Calculated properties

crystal & symmetry & method & cell volume per atom [Å3/atom] & measured \\
\hline
Li7CuFe2O10 & #2 & r²SCAN+U & 8.3 & - \\
K2S2O7 & #5 & GGA-PBE & 17.8 & K2S2O7 (C2/c): volume = 14.95 Å³/atom (diffraction) \\
Cu3MnO4 & #58 & r2SCAN meta-GGA & 11.0 & - \\
PtO2 & #60 & r²SCAN+rVV10 & 10.6 & - \\
Na2Cr2O7 & #162 & GGA-PBE & 17.8 & Na2Cr2O7 (P-1): volume = 14.51 Å³/atom (diffraction) \\
CaTi4O9 & #83 & r2SCAN meta-GGA & 10.9 & - \\
Cs4Na2Tl2Pb7 & #5 & r2SCAN meta-GGA & 47.3 & - \\
GaO & #194 & HSE06 hybrid DFT & 13.8 & - \\
SrLaAgH6 & #107 & r²SCANh & 12.0 & - \\
LiCaN & #131 & r2SCAN meta-GGA & 15.3 & - \\
Sc7ZrTi & Ama2 & GGA-PBE & 23.5 & - \\
ZnAlPSe & #26 & HSE06 hybrid DFT & 22.1 & - \\
ZrTiAl2 & #123 & r2SCAN meta-GGA & 17.8 & - \\
Li2Ni3RuO8 & #148 & r²SCAN+U & 10.0 & - \\
Li2MnCrO4 & #15 & HSE06 hybrid DFT & 8.9 & - \\
Ag5SbS4Cl2 & #38 & r²SCAN+rVV10 & 22.5 & - \\